Within DFT (PBE), the (10-10) face of trigonal Hf2CrN3 (space group P-3m1) (8.2 Å film) is found to have a net spin moment of 0.23 μB per atom.

The (110) surface of LiAgTe (space group F-43m) (9.2 Å film) was studied in HSE06@PBE, where its electron affinity (EA) equals 2.83 eV.

A (100) film of Ba4Sr (about 11 Å thick ({210} on the underlying cubic axes), with Cs for the outermost Ba) was studied in DFT (PBEsol), where its average distance from each atom to its closest neighbor equals 4.232 Å, its geometric thickness (center to center of the outermost atoms) equals 11.39 Å and its distance from a substituted site to the nearest host atom in the film equals 4.710 Å.

monoclinic In2Ga4AsSb5 (space group Pm) was studied in r2SCAN+SOC (remark: doubtful: it includes the strain energy of another functional's geometry), where its formation enthalpy equals -0.22 eV per atom.

Within DFT (PBEsol), monoclinic Ga3Al2P5 (space group Cm) is found to have a calculated bandgap of 1.35 eV.

The (010) face of orthorhombic Li2CuO2 (space group Immm) (7.4 Å film) was studied in WC (remark: doubtful: it includes the strain energy of another functional's geometry), where its γ_surf equals 0.54 J m⁻².

A Mg-for-Ag substitution in cubic Li2AgSn (space group F-43m) (1 in 8) was studied in DFT (r2SCAN), where its DOS near EF (about ±0.4 eV) equals 0.243 states/eV per atom.

Within HSE06@PBE, a two-dimensional (2D) nanosheet of monoclinic SnPtS2Se2 (space group Pm) (2 layers) (remark: doubtful) is found to have an ionization potential of 5.80 eV.

Within rev-vdW-DF2, rhombohedral TiHfCN (space group R3m) is found to have a DOS near EF (about ±0.4 eV) of 0.300 states/eV per atom.

The (001) surface of α-ZrSi (space group Pnma) (7.9 Å film) was studied in BLYP, where its DOS near EF (about ±0.2 eV) equals 0.843 states/eV per atom.

Within DFT (PBEsol), a (010)-oriented film of CoB (about 11 Å thick) is found to have a calculated bandgap of 0.00 eV.

Within DFT (PBE), the (110) face of zinc blende CdO (3.6 Å film) is found to have an ionization potential of 5.70 eV.

Within DFT (PBE), a neutral Hf vacancy (site 1 of 2) in Hf2GeSiO8 (space group I-4) (24-atom cell) is found to have a net magnetic moment of the simulation cell (spin only) of 4 μB and a maximum spin magnetic moment on a single atom of 0.608 μB.

A Cl-for-O substitution (next to 2 Zr) in tetragonal Ba2ZrTiO6 (space group P4mm) (1 in 24) was studied in DFT (r2SCAN) (remark: doubtful: it includes the strain energy of another functional's geometry), where its substitution energy E_sub equals 4.97 eV.

Within DFT (LDA), a two-dimensional (2D) nanosheet of Sn2Ge6S3Se5 is found to have a reciprocal of the direction-averaged inverse hole effective mass of 0.210 m_e.

Neutral In on the Pb site in cubic Ta6InPb (space group Pm-3) (32-atom cell, from the pure elements) was studied in SevenNet-0 (machine-learned potential), where its defect formation enthalpy ΔHf equals -0.50 eV.

rhombohedral MnNiTe2 (space group R-3m) was studied in SevenNet-l3i5 (machine-learned potential), where its formation enthalpy equals -0.08 eV per atom.

Within DFT (r2SCAN), monoclinic Ti3MoSi2C6 (space group C2) is found to have a DOS near EF (about ±0.4 eV) of 0.433 states/eV per atom.

HfZrO4 (space group C2/m) was studied in DFT (r2SCAN), where its mean atomic volume equals 14.2 A^3/atom.

Within HSE03, the (010) face of monoclinic SnGeTe2 (space group Cm) (8.6 Å film) is found to have an electron affinity (EA) of 3.91 eV.

A Sb-for-Ge substitution (site 2 of 3) in rhombohedral Ge7Si (space group R3) (7.14% Sb) was studied in DFT (PBE), where its DOS near EF (about ±0.4 eV) equals 0.297 states/eV per atom.

tetragonal ZrTiO4 (space group I-4m2) was studied in DFT (PBEsol), where its formation enthalpy equals -3.31 eV per atom. When ZrTiO4 (alloy, Pbcn) is measured, the formation enthalpy is -2024 kJ/mol (298 K, oxide-melt solution calorimetry).

Within optB88-vdW, orthorhombic NbWS4 (space group Pmmn) is found to have a DOS near EF (about ±0.4 eV) of 0.435 states/eV per atom.

face-centered cubic La was studied in DFT (r2SCAN), where its DOS near EF (about ±0.4 eV) equals 1.651 states/eV per atom.